Simulation summary

DFT-PBEsol run on yttrium scandium indium nitride (YScIn₂N₄) (space group Pmmm, orthorhombic), [001] axis strained uniaxially by +2% finished: lattice constant a = 3.278 Å, b-axis lattice constant = 4.675 Å, lattice constant c = 6.716 Å, ρ = 6.770 g/cm3, average nearest-neighbor distance = 2.310 Å, shortest N–neighbor distance in the first coordination shell = 2.280 Å
DFT-PBE run on NaCa2Nb3O10 (space group P4/mmm) finished: lattice constant a = 3.918 Å, lattice constant c = 15.03 Å, ρ = 3.898 g/cm3, average nearest-neighbor distance = 2.070 Å
DFT-PBE run on GeSi2O6 (space group C2), +1.5% uniaxial strain along [001] finished: lattice constant a = 8.772 Å, b-axis lattice constant = 4.995 Å, lattice constant c = 5.659 Å, ρ = 3.011 g/cm3, average nearest-neighbor distance = 1.645 Å, shortest Ge–neighbor distance in the first coordination shell = 1.753 Å
DFT-PBEsol run on zirconium palladium silicide (ZrPdSi₂) (space group Pmn2₁, orthorhombic), [001] axis strained uniaxially by +2% finished: lattice constant a = 3.983 Å, b-axis lattice constant = 5.805 Å, lattice constant c = 5.378 Å, ρ = 6.780 g/cm3, average nearest-neighbor distance = 2.553 Å, shortest Si–neighbor distance in the first coordination shell = 2.482 Å
DFT-PBE run on ordered Ba₀.₅Sr₀.₅RuO₃ (space group Imm2, orthorhombic) finished: lattice constant a = 5.646 Å, b-axis lattice constant = 7.979 Å, lattice constant c = 5.691 Å, ρ = 6.776 g/cm3, average nearest-neighbor distance = 2.126 Å
DFT-PBE run on intermetallic Ti₂WRu₃ (space group Cmmm, orthorhombic), [100] axis strained uniaxially by -0.5% finished: lattice constant a = 4.383 Å, b-axis lattice constant = 13.25 Å, lattice constant c = 3.051 Å, ρ = 10.93 g/cm3, average nearest-neighbor distance = 2.668 Å, shortest Ti–neighbor distance in the first coordination shell = 2.667 Å
DFT-PBE run on HfTiNi2Si4 (space group Pm), +2% uniaxial strain along [100] finished: lattice constant a = 6.037 Å, b-axis lattice constant = 2.903 Å, lattice constant c = 6.618 Å, ρ = 6.529 g/cm3, average nearest-neighbor distance = 2.438 Å, shortest Hf–neighbor distance in the first coordination shell = 2.690 Å
DFT-PBEsol run on Pt4Bi7Sb (space group R3) finished: lattice constant a = 9.393 Å, lattice constant c = 11.76 Å, ρ = 13.12 g/cm3, average nearest-neighbor distance = 2.740 Å
DFT-PBEsol run on TaNbB2 (space group Pm) finished: lattice constant a = 3.271 Å, b-axis lattice constant = 3.147 Å, lattice constant c = 4.629 Å, ρ = 11.01 g/cm3, average nearest-neighbor distance = 2.135 Å
DFT-PBEsol run on ScInS₂Se (space group P2/m, monoclinic) finished: lattice constant a = 3.848 Å, b-axis lattice constant = 3.664 Å, lattice constant c = 8.124 Å, ρ = 4.475 g/cm3, average nearest-neighbor distance = 2.559 Å, angle between the a and c axes of the conventional cell = 101.1 degrees
DFT-PBEsol run on intermetallic Fe₅Co₂MnNi₂ (space group P4/mmm, tetragonal) finished: lattice constant a = 2.850 Å, lattice constant c = 13.48 Å, ρ = 8.639 g/cm3, average nearest-neighbor distance = 2.416 Å
DFT-PBE run on Cr8Ni12B6Sn3 (space group Fm-3m) finished: lattice constant a = 10.83 Å
DFT-PBE run on intermetallic YZnPb (space group Imma, orthorhombic) finished: lattice constant a = 5.474 Å, b-axis lattice constant = 6.469 Å, lattice constant c = 8.320 Å, ρ = 8.149 g/cm3, average nearest-neighbor distance = 2.996 Å
DFT-PBEsol run on barium platinum antimonide (BaPtSb) (space group P6̄m2, hexagonal) finished: lattice constant a = 4.538 Å, lattice constant c = 4.884 Å, ρ = 8.660 g/cm3, average nearest-neighbor distance = 2.940 Å; vs expt.: a = 4.535, c = 4.884 Å
DFT-PBE run on In₂GaPSb₂ (space group C2/m, monoclinic) finished: lattice constant a = 6.134 Å, b-axis lattice constant = 5.925 Å, lattice constant c = 17.88 Å, ρ = 5.875 g/cm3, average nearest-neighbor distance = 2.683 Å, angle between the a and c axes of the conventional cell = 92.86 degrees
DFT-PBEsol run on vanadium niobium sulfide (VNbS₄) (space group Cmmm, orthorhombic), at 8 gigapascals finished: lattice constant a = 8.068 Å, b-axis lattice constant = 8.128 Å, lattice constant c = 3.138 Å, ρ = 4.391 g/cm3, average nearest-neighbor distance = 2.285 Å, shortest Nb–neighbor distance in the first coordination shell = 2.368 Å